{"compound": "CsSnClBr2", "space_group": "P4/mmm, #123", "method": "HSE06@PBE", "calculated electronic band gap [eV]": 1.0, "experiment": "CsSnClBr2 (alloy, Pm-3m): band gap = 2.1 eV (diffuse reflectance)"}
{"compound": "LiSc", "space_group": "P4/nmm, #129", "system": "2/2 SL", "method": "LDA", "DOS within ~0.4 eV of E_F [states/eV per atom]": 1.197}
{"compound": "Cd2STe", "space_group": "P-4m2, #115", "method": "PBEsol", "mean atomic volume [Å^3/atom]": 29}
{"compound": "Al2SbAs", "space_group": "P-4m2", "system": "1 + 1 superlattice", "method": "RPBE+D3(BJ)", "electron effective mass m* [m₀]": 0.12}
{"compound": "BiSbSe2Te", "system": "isolated sheet", "method": "revPBE+D3(BJ)", "ionization potential [eV]": 5.4}
{"compound": "CsRbBr2", "space_group": "P4/mmm, #123", "system": "3/3 SL", "method": "r²SCAN", "remark": "doubtful: the result may have an error that comes from the set-up or the analysis", "reciprocal of the direction-averaged inverse hole effective mass [m₀]": 2.243}
{"compound": "Sn4S2SeTe", "space_group": "Pm", "method": "PBEsol", "calculated electronic band gap [eV]": 0.2}
{"compound": "AlBNP", "space_group": "P3m1, #156", "method": "MACE-MPA-0 (machine-learned potential)", "mean atomic volume [Å^3/atom]": 12}
{"compound": "Ni3Ga", "space_group": "Pm-3m, #221", "method": "LDA", "DOS within ~0.4 eV of E_F [states/eV per atom]": 0.976, "spin polarisation near the Fermi level [%]": -29.07, "largest single-site spin moment (m_max) [μ_B]": 0.245}
{"compound": "La6LuSc", "space_group": "Pmm2, #25", "system": "3/3 SL", "method": "PBEsol", "DOS within ~0.4 eV of E_F [states/eV per atom]": 1.608}
{"compound": "Al3Ga3As2Sb4", "space_group": "Pc, #7", "system": "2/2 SL", "method": "PET-OMat-S (machine-learned potential)", "mean atomic volume [Å^3/atom]": 28}
{"compound": "AlInGa4P6", "space_group": "P3m1, #156", "system": "2/2 SL", "method": "PBEsol", "ρ_calc [g cm⁻³]": 3.997, "⟨d_NN⟩ [Å]": 2.367, "a-axis length [Å]": 3.898, "c [Å]": 38.30, "mean nearest-neighbour (NN) distance of indium for a coordination number of 4 [Å]": 2.483, "mean nearest-neighbour (NN) distance of aluminum for a coordination number of 4 [Å]": 2.375}